NaSeO3 [P2_1/m] | HSE06 | calculated band gap: 5.42 eV
CaSbO2Br [P2_1/m] | r2SCANh | calculated band gap: 4.22 eV
HgMgCs2F6 [P-3m1] | HSE06 | calculated band gap: 5.22 eV
TaKF6 [Cmme] | DD-r2SCANH with spin-orbit coupling | calculated band gap: 11.41 eV
Tl3VO4 [Imm2] | DD-r2SCANH with spin-orbit coupling | calculated band gap: 3.81 eV
MgS4 [C2] | HSE06 | calculated band gap: 3.02 eV
rhombohedral perovskite CsGeI3 | HSE06 | calculated band gap: 1.09 eV [experiment: band gap = 1.6 eV]
CoFeTiSi [P4/nmm] | r2SCAN | calculated band gap: 0.00 eV